At the DFT-PBEsol level, WFeCu₂Sb₂ (P4mm) (+1.5% strain applied along the [110] axis) shows a total magnetic moment per atom of 0.00 Bohr magnetons per atom.
At the rev-vdW-DF2 level, h-BN (-1% strain applied along the [1-100] axis) shows an a of 2.493 Å, a c of 6.544 Å, a density ρ of 2.326 g/cm3, a mean distance to the closest neighbouring atom of 1.438 Å, a shortest bond length from N to its first coordination sphere of 1.438 Å and a longest N–X distance (X = first-shell neighbor) of 1.446 Å. When unstrained BN (hexagonal (h-BN), P63/mmc) is measured, a = 2.504, c = 6.666 Å. When unstrained BN (hexagonal, P63/mmc) is measured, the density is 2.27 g/cm³ (theoretical density).
At the DFT-HSE06 level, B1 AlN shows a calculated min. direct gap of 7.204 eV. In experiments on AlN (F-43m), the smallest direct gap is 5.93 eV (film, spectroscopic ellipsometry).
At the PBE+D3(BJ) level, ordered Sn₀.₇₅Si₀.₂₅ (P3m1) (ε_biax = -1% in the (0001) plane) shows a cell volume per atom of 30.9 Å^3/atom.
At the PET-OMat-S (machine-learned potential) level, a two-dimensional structure of ordered GaSe₀.₂₅S₀.₇₅ (uniaxially strained in-plane by +0.8%, normal to a shortest lattice vector) shows an elastic strain energy of 0.384 meV atom⁻¹ and a σ2D (uniaxial, tensile positive) of 0.520 N/m.
According to TPSS, TaAl (R-3m) has a density of states within about 0.2 eV of the Fermi energy of 0.641 states/eV per atom and an average Fermi velocity of 4.711 10⁵ m/s.
At the DFT-r2SCAN level, Na₂TaAsO₆ (R-3) shows an electron effective mass of 0.45 m_0.
According to HSEsol, SnPbS2 (Imma) (remark: doubtful: the step to a band edge, which was taken from another method's bands, may not hold here) has a calculated energy band gap of 0.00 eV. When SnPbS2 (Pnma) is measured, the optical gap is 1.05 eV.
According to PET-MAD-S 1.6+D3(BJ) (machine-learned potential), ordered In₁.₅Ga₀.₅O₃ (R3) (+1.12% [0001]/[11-20] shear strain) has an elastic strain energy of 0.319 meV atom⁻¹ and a shear stress component of 0.798 GPa.
According to DFT-PBEsol, MgPb₂Se₂Te (Imm2) has a formation enthalpy of -0.64 eV per atom.
According to DFT-r2SCAN, Ga₃Al₃N₃As₂P (P31m) (ε_biax = -3.6% in the (0001) plane) has a cell volume per atom of 15.3 Å^3/atom.
According to Stillinger-Weber (force field), a two-dimensional structure of MoS₂ (+1% uniaxial strain along the shortest lattice vector, other dimensions fixed) has an elastic strain energy of 0.912 meV atom⁻¹ and a σ2D (uniaxial, tensile positive) of 1.027 N/m.
According to MACE-MPA-0 (machine-learned potential), SrRuO₃ (I4/mcm) (ε_biax = -2.4% in the (001) plane) has an elastic strain energy of 8.239 meV atom⁻¹ and a mean in-plane stress (negative in compression) of -4.557 GPa.
At the LAK level, In₄AlN₃Sb₂ (R3m) (remark: doubtful: it includes the strain energy of another functional's geometry) shows a formation enthalpy of -0.20 eV per atom.
According to PBE+rVV10L, Ir3Al4 (C2/m) (remark: doubtful: the cell's symmetry or starting geometry may have kept it from a lower structure) has a Fermi-level density of states of 0.381 states/eV per atom.
At the SevenNet-0 (machine-learned potential) level, Na₂CoFeO₄ (P-3m1) shows a lowest zone-center optical phonon frequency (negative if imaginary) of 53.75 cm⁻¹.
At the SevenNet-l3i5+D3(BJ) (machine-learned potential) level, ZrSiC₂ (P6₃mc) shows a cell volume per atom of 13.5 Å^3/atom.
According to DFT-r2SCAN, a two-dimensional structure of GaTe has an EA of 3.70 eV.
According to PET-OMAD-S (machine-learned potential), HfZr₂TaO₈ (P-4m2) (ε_biax = -2% in the (100) plane) has a cell volume per atom of 10.5 Å^3/atom.
According to DFT (LDA), CuZr (Cm) (ε_biax = +2% in the (100) plane) has a density of states within about 0.2 eV of the Fermi energy of 1.049 states/eV per atom.
At the WC level, Sn₂TaNb₃Ge₄Sb₂ (I4mm) shows a cell volume per atom of 19.1 Å^3/atom.
At the DFT-r2SCAN level, Li₂SnF₆ (P-31m) shows a shear modulus (VRH average) of 42.24 GPa, an E_Hill of 104.5 GPa, a C11 of 110.6 GPa, a C12 of 32.71 GPa and a C13 of 46.42 GPa.
According to r2SCAN+SOC, SnBiSbS₄ (R3m) (lattice parameters set to SnBiSbSe₄ values) has a density of states within about 0.2 eV of the Fermi energy of 0.456 states/eV per atom.
At the vdW-DF-C09 level, ordered Zr₀.₂₅Ti₀.₇₅O₂ (Cm) (+3% [001]/[010] shear strain) (remark: doubtful: the cells may differ in a second way, such as a distortion that only some of them made, so their differences needn't come from the stated change) shows a calculated energy band gap of 2.30 eV.